Calculations on AuReNb2 (#129) with r2SCAN yield a volume of 16.9 Å³/atom.
With r²SCAN+rVV10, we obtain for Ta2SiTe2Se2 (#14) a volume of 24.4 Å³/atom.
With r2SCAN, we obtain for Bi2O3 (P-1) a volume of 18.0 Å³/atom. In experiments on Bi2O3 (P-421c), the volume is 16.88 Å³/atom (diffraction).
With r2SCAN, we obtain for In2MgN2 (#166) a volume of 14.6 Å³/atom.
With revTPSS, we obtain for Sc4Ir7As6 (Im-3m) a volume of 15.8 Å³/atom.
Calculations on L12 Ni3Fe with r2SCAN yield a volume of 10.8 Å³/atom. Measurements on Ni3Fe (Pm-3m) find a volume of 11.14 Å³/atom (diffraction).
With r²SCAN+rVV10, we obtain for AlGaCu2Se2S2 (#5) a volume of 19.8 Å³/atom.
With HSEsol, we obtain for InMg13Te7Se7 (#1) a volume of 29.6 Å³/atom.